Within BEEF-vdW, strontium zirconium nitride (SrZrN2) (R-3m) is found to have a volume of 14.8 Å3/atom.
TaCo2Al3 (P4/mmm) was studied in SCAN, where its volume equals 12.8 Å3/atom.
sodium beryllium arsenide (NaBeAs) (P63/mmc) was studied in r2SCAN, where its a equals 3.814 Å, its c equals 8.888 Å, its crystallographic density Dx equals 3.171 g/cc, its average nearest-neighbor distance ⟨dNN⟩ equals 2.511 Å, its shortest As–X distance (X in the first shell) equals 2.202 Å and its longest As bond length in the first coordination shell equals 2.202 Å. When NaBeAs (P63/mmc) is measured, a = 3.82, c = 8.948 Å (single crystal, powder and single-crystal diffraction) and the density is 3.16 g/cm³ (Ni2In type, directly measured density).
ordered In0.2Ga0.4Al0.4P (Imm2) was studied in TM (remark: doubtful: it includes the strain energy of another functional's geometry), where its ΔE relative to the I-4m2 configuration equals -0.958 meV per atom.
Within LAK, Al2SnS (I-42d) (remark: doubtful) is found to have a conduction-band effective mass of 0.39 m₀.
the Ir-Co-Pd-Ga compound IrCo2PdGa4 (R-3m) was studied in PBEsol, where its lowest Γ-point phonon frequency excluding acoustic modes (imaginary reported as negative) equals 64.65 cm^-1.
ordered Ba0.25Ca0.75O (Pm-3m) was studied in rigid-ion Morse (force field), where its volume equals 15.5 Å3/atom.
Within LDA, Sc4IrCu2Zn (R-3m) is found to have a DOS within ~0.2 eV of EF of 0.696 states/eV per atom.